DFT results

Sr3Fe2HfO9 (strontium iron hafnium oxide) [P-3m1, #164] was studied in r²SCAN+U, where its net magnetic moment μ equals 0.53 μB/atom.
Rb4Pa3Si4O17 [C2/m, #12] was studied in r²SCAN, where its net magnetic moment μ equals 0.04 μB/atom.
Within r²SCAN, Sc2TaCo2 [Immm] is found to have a net magnetic moment μ of 0.00 μB/atom.
Within r²SCAN+rVV10, Tl2SrUS4 [P2/m] is found to have a net magnetic moment μ of 0.00 μB/atom.
SrCr5S8 (strontium chromium sulfide) [Cm, #8] was studied in r²SCAN, where its net magnetic moment μ equals 0.29 μB/atom.
Within r²SCAN+U+rVV10, Cs2AgFeCl6 double perovskite is found to have a net magnetic moment μ of 0.00 μB/atom.
Within r²SCAN+U+rVV10, SrIn2CrBr6 [P-1] is found to have a net magnetic moment μ of 0.40 μB/atom.
Within r²SCAN+U, Li4MnO4 (lithium manganese oxide) [P-1, #2] is found to have a net magnetic moment μ of 0.33 μB/atom.
Within r²SCAN+rVV10, InTiTe2 (indium titanium telluride) [P-3m1, #164] is found to have a net magnetic moment μ of 0.20 μB/atom.
Within r²SCAN, Li4ZnNpO6 (lithium zinc neptunium oxide) [C2, #5] is found to have a net magnetic moment μ of 0.08 μB/atom.
Within r²SCAN+rVV10, Cs4ReO5 (cesium rhenium oxide) [I4, #79] is found to have a net magnetic moment μ of 0.10 μB/atom.
Within r²SCAN, PuCoGeH2 [Cmcm, #63] is found to have a net magnetic moment μ of 1.19 μB/atom.
Within r²SCAN+rVV10, Tl3U2TiSe6 (thallium uranium titanium selenide) [C2/m, #12] is found to have a net magnetic moment μ of 0.58 μB/atom.
Within r²SCAN, Ti8Nb2CrSb5 (titanium niobium chromium antimonide) [I422, #97] is found to have a net magnetic moment μ of 0.00 μB/atom.
Within r²SCAN, La2Rh3PdP4 (lanthanum rhodium palladium phosphide) [P-4m2, #115] is found to have a net magnetic moment μ of 0.02 μB/atom.
Within r²SCAN+U, alluaudite-type AgCo3(HPO4)2(PO4) is found to have a net magnetic moment μ of 0.14 μB/atom.
Experiment gives Ca2NiOsO6 (P21/c) a saturation moment per atom of 0.048 μB (powder, 5 K, SQUID hysteresis loop to 5 T). Within r²SCAN+U, Ca2NiOsO6 [P21/c] is found to have a net magnetic moment μ of 0.00 μB/atom.
CrTi4N5 [I4/mmm] was studied in r²SCAN, where its net magnetic moment μ equals 0.23 μB/atom.
Within r²SCAN+rVV10, K2ReCl5F [I4mm] is found to have a net magnetic moment μ of 0.00 μB/atom.
La2CoF8 (lanthanum cobalt fluoride) [C2/m, #12] was studied in r²SCAN+U, where its net magnetic moment μ equals 0.27 μB/atom.
Within r²SCAN+U+rVV10, ZnCr2F12 (zinc chromium fluoride) [P-1, #2] is found to have a net magnetic moment μ of 0.13 μB/atom.
Mn2Pd8P [Immm] was studied in r²SCAN, where its net magnetic moment μ equals 0.00 μB/atom.
La6RuSb2 (lanthanum ruthenium antimonide) [P-62m, #189] was studied in r²SCAN+rVV10, where its net magnetic moment μ equals 0.26 μB/atom.
La8YIn2 [Immm] was studied in r²SCAN, where its net magnetic moment μ equals 0.00 μB/atom.
CoP4O11 [P-1] was studied in r²SCAN+U, where its net magnetic moment μ equals 0.19 μB/atom.
SrV4O8 (strontium vanadium oxide) [C2/m, #12] was studied in r²SCAN+U, where its net magnetic moment μ equals 0.46 μB/atom.
Within r²SCAN, the Ca-Sc compound CaSc [P4/nmm, #129] is found to have a net magnetic moment μ of 0.23 μB/atom.
Within r²SCAN+U, AcCr3(BO3)4 [R32, #155] is found to have a net magnetic moment μ of 0.15 μB/atom.
Within r²SCAN, BiGaTi2S6 (bismuth gallium titanium sulfide) [P21/m, #11] is found to have a net magnetic moment μ of 0.20 μB/atom.
Within r²SCAN, LaFe2PN [Cmcm, #63] is found to have a net magnetic moment μ of 0.00 μB/atom.
the Ca-Y compound CaY [R-3m, #166] was studied in r²SCAN, where its net magnetic moment μ equals 0.32 μB/atom.
Within r²SCAN, Bi2MnS4 [C2/m] is found to have a net magnetic moment μ of 0.00 μB/atom.